Simulation summary

## tetragonal NbTi4N5 [I4/m], +1.5% biaxial strain in the (001) plane
DFT (r2SCAN) results
volume: 10.0 Å³ per atom

## delta-HfN
DFT (PBE) results
volume: 11.8 Å³ per atom
experiment: volume 11.53 Å³/atom (diffraction)

## TaNbNi6 [Pmm2]
SevenNet-l3i5 (machine-learned potential) results
volume: 12.4 Å³ per atom

## HfTaN2 [P-6m2]
DFT (PBEsol) results
volume: 11.1 Å³ per atom

## VSiC2 [P63mc]
DFT (PBEsol) results
volume: 10.9 Å³ per atom

## trigonal Zn2Mg2SSe3 [P3m1], -1% biaxial strain in the (0001) plane
DFT (PBEsol) results
volume: 23.1 Å³ per atom

## orthorhombic ordered Ge0.75Si0.25O2 [Cmmm]
DFT (r2SCAN) results
volume: 8.9 Å³ per atom

## ZnTe [F-43m]
DFT (PBEsol) results
volume: 28.0 Å³ per atom
experiment: volume 28.22 Å³/atom (diffraction)

## trigonal ordered Hg0.5Zn0.5Se [P3m1], -0.8% biaxial strain in the (10-10) plane
DFT (r2SCAN) results
volume: 25.8 Å³ per atom

## tetragonal VTiO4 [I-4m2]
vdW-DF results
volume: 11.6 Å³ per atom

## LuAuSSe [I41md]
DFT (r2SCAN) results
volume: 22.6 Å³ per atom

## orthorhombic VS [Cmcm]
DFT (r2SCAN) results
volume: 13.2 Å³ per atom
experiment: VS (P63/mmc): volume 14.21 Å³/atom (diffraction)

## ThCr2Si2-type Pd2LaAs2, +4.5% biaxial strain in the (001) plane
PET-MAD-S 1.6 (machine-learned potential) results
volume: 20.3 Å³ per atom

## tetragonal Hf2SrBaO6 [P4/mmm]
PET-MAD-S 1.6 (machine-learned potential) results
volume: 14.2 Å³ per atom

## monoclinic Al6Cu2Mo2Ta [Cm], +1.6% biaxial strain in the (001) plane
DFT (PBE) results
volume: 15.3 Å³ per atom

## cubic ordered Mg0.75Cd0.25S [P-43m], -1.5% biaxial strain in the (111) plane
SevenNet-l3i5 (machine-learned potential) results
volume: 23.4 Å³ per atom

## Nb2WIrO8 [Cmm2]
PET-OMat-S (machine-learned potential) results
volume: 12.0 Å³ per atom

## alpha-Ga2O3 [R-3c], -1.2% biaxial strain in the (0001) plane
PET-OMat-S (machine-learned potential) results
volume: 9.9 Å³ per atom
experiment: unstrained Ga2O3 (C2/m): volume 10.44 Å³/atom (273 K, diffraction)

## trigonal ZnCdMgS3 [P3m1]
DFT (PBEsol) results
volume: 22.1 Å³ per atom

## hexagonal YSeH [P-6m2], +1.2% uniaxial strain along [11-20]
DFT (LDA) results
volume: 15.7 Å³ per atom

## hexagonal Zn2MgO3 [P63mc]
rigid-ion Morse (force field) results
volume: 11.8 Å³ per atom

## Cd3Hg3Zn2Se8 [Cmm2]
DFT (r2SCAN) results
volume: 27.4 Å³ per atom

## tetragonal WHf4N5 [I4/mmm]
PET-MAD-S 1.6 (machine-learned potential) results
volume: 11.3 Å³ per atom

## trigonal ordered SnS1.25Se0.75 [P3m1], +1% biaxial strain in the (0001) plane
PBE+D3(BJ) results
volume: 23.9 Å³ per atom